First-principles data

Within HSE06 hybrid DFT, FrRb2TaO4 (francium rubidium tantalum oxide) in I-42m, No. 121 is found to have a formation energy per atom of -2.23 eV per atom.
Within HSE06 hybrid DFT, intermetallic W3MoRu2 in Cmmm, No. 65 (remark: doubtful: it includes the strain energy of another functional's geometry) is found to have a formation energy per atom of 0.18 eV per atom.
As measured, RbICl2 (Pnma) has a formation enthalpy of -491.3 kJ/mol (powder, reaction calorimetry with aqueous silver nitrate). Within DFT (PBEsol), RbICl2 in R-3m is found to have a formation energy per atom of -1.21 eV per atom.
Within MACE-MPA-0 (machine-learned potential), Zr3Ru2NbN6 (zirconium ruthenium niobium nitride) in P3m1, No. 156 is found to have a formation energy per atom of -0.87 eV per atom.
Ga3BN2P2 in P-4m2, No. 115 was studied in OFR2, where its formation energy per atom equals -0.39 eV per atom.
intermetallic NbNiCuAl in F-43m, No. 216 was studied in MACE-MPA-0 (machine-learned potential), where its formation energy per atom equals -0.29 eV per atom.
Within r2SCAN meta-GGA, Ga2AlB3N2Sb4 in Cm, No. 8 is found to have a formation energy per atom of 0.10 eV per atom.
Hf2Mo3VC6 (hafnium molybdenum vanadium carbide) in P3m1, No. 156 was studied in DFT (PBEsol), where its formation energy per atom equals -0.39 eV per atom.
Within PET-MAD-S 1.6 (machine-learned potential), PbMg2ZnSeTe3 in Amm2 is found to have a formation energy per atom of -0.74 eV per atom.
intermetallic RuAl2 in I4/mmm, No. 139 was studied in HSE06 hybrid DFT (remark: doubtful: it includes the strain energy of another functional's geometry), where its formation energy per atom equals -0.88 eV per atom.
Cs2SrCaH6 (cesium strontium calcium hydride) in Fm-3m, No. 225 was studied in PET-MAD-S 1.6 (machine-learned potential), where its formation energy per atom equals -0.47 eV per atom.
Within r²SCAN+D3(BJ), CdHgO2 (cadmium mercury oxide) in Pmmn, No. 59 is found to have a formation energy per atom of -0.78 eV per atom.
Within HSE06 hybrid DFT, CaNi2P2 (calcium nickel phosphide) in I4/mmm, No. 139 is found to have a formation energy per atom of -0.90 eV per atom.
K5CuSbAs in R3m, No. 160 was studied in HSE06 hybrid DFT, where its formation energy per atom equals -0.42 eV per atom.
Within r2SCAN meta-GGA, In2SnSe (indium tin selenide) in I-42d, No. 122 is found to have a formation energy per atom of -0.31 eV per atom.
Na3Ag3As2 (sodium silver arsenide) in R-3m, No. 166 was studied in DFT (PBEsol), where its formation energy per atom equals -0.25 eV per atom.